Simulation summary

Crystal  Symmetry  Functional  ΔE$_{f}$ [eV atom⁻¹]  measured
InAlSb$_{2}$  R3m  DFT (LDA)  -0.11  -
LaZn$_{5}$  P6/mmm  DFT (LDA)  -0.31  formation enthalpy -188.4 kJ/mol (powder, 298 K, solution calorimetry in liquid tin)
Ti$_{2}$TaC$_{2}$N  P$\bar{3}$m1  DFT-PBEsol  -1.21  -
W2BSi  P-6m2  DFT-PBEsol  -0.10  -